First-principles data

Within DFT (PBEsol), CaSnO3 [R-3] (+1.5% shear strain between [1-100] and [11-20]) is found to have a median photon energy hν for optical transitions of 8.512 eV, a strain-induced change in total energy of 0.565 meV per atom and a shear component of the stress tensor of 0.886 GPa.
NiAgCu5 [R3m] (-1% biaxial strain in the (0001) plane) was studied in r2SCAN+rVV10, where its average DOS within approximately ±0.2 eV of the Fermi level equals 0.417 states/eV per atom.
ordered In<sub>0.6</sub>Ga<sub>0.4</sub>As<sub>0.2</sub>Sb<sub>0.8</sub> [R3m, rhombohedral] (+0.5% (0001) biaxial strain) was studied in DFT (PBEsol), where its calculated VBM–CBM gap equals 0.00 eV.
Cr<sub>4</sub>GeC<sub>2</sub>As [P-6m2, hexagonal] was studied in MACE-MPA-0 (machine-learned potential), where its polycrystalline shear modulus in the Voigt-Reuss-Hill approximation equals 52.45 GPa, its E<sub>Hill</sub> equals 141.3 GPa, its second-order elastic constant C<sub>11</sub> equals 245.7 GPa, its second-order elastic constant C<sub>12</sub> equals 100.6 GPa, its second-order elastic constant C<sub>13</sub> equals 113.7 GPa and its second-order elastic constant C<sub>33</sub> equals 242.8 GPa.
Ag2ZnSiS4 [Pc] was studied in PBEsol+D3, where its electron effective mass m* equals 0.20 m0.
PdPt2BiTe [P21/m] was studied in rMS-RPBEl, where its enthalpy of formation equals -0.18 eV per atom.
Within MS1, Pd<sub>2</sub>NiIn [P4/mmm, tetragonal] (lattice fixed to that of Pd<sub>2</sub>AuIn) is found to have an average DOS within approximately ±0.2 eV of the Fermi level of 0.737 states/eV per atom, a ⟨v<sub>F</sub>⟩ of 2.738 10⁵ m/s, an electron spin polarization in an energy window around E<sub>F</sub> of -69.37 % and a largest local spin magnetic moment μ<sub>spin</sub> of 0.881 Bohr magnetons.
As measured, ZnS (P63mc) has a band gap of 3.84 eV (6H). 6H-ZnS was studied in HSE06 hybrid DFT, where its calculated direct band gap equals 3.334 eV.
Within HSE06 hybrid DFT, Mg<sub>3</sub>La<sub>2</sub>LuN<sub>3</sub>O<sub>3</sub> [C2/m, monoclinic] is found to have a calculated VBM–CBM gap of 1.85 eV.
K<sub>2</sub>Li<sub>2</sub>HfS<sub>4</sub> [C2/m, monoclinic] was studied in DFT (PBEsol), where its polycrystalline shear modulus in the Voigt-Reuss-Hill approximation equals 25.19 GPa, its E<sub>Hill</sub> equals 62.49 GPa, its Poisson's ratio ν<sub>H</sub> in the Hill approximation equals 0.240, its speed of sound (longitudinal, polycrystalline) equals 4.559 km s⁻¹ and its polycrystalline transverse sound velocity equals 2.666 km s⁻¹.
Rb<sub>2</sub>KRuF<sub>6</sub> [Fm-3m, cubic] was studied in r2SCAN meta-GGA (remark: doubtful: the average over energy may be far from the value at the Fermi level itself, and can even change the other way), where its average DOS within approximately ±0.2 eV of the Fermi level equals 0.816 states/eV per atom.
Experimentally, Mg0.5Zn0.5O (alloy, P63mc) has a band gap of 4.5 eV (film). ordered Mg<sub>0.5</sub>Zn<sub>0.5</sub>O [P3m1, trigonal] was studied in HSE06@PBE, where its calculated direct band gap equals 3.584 eV.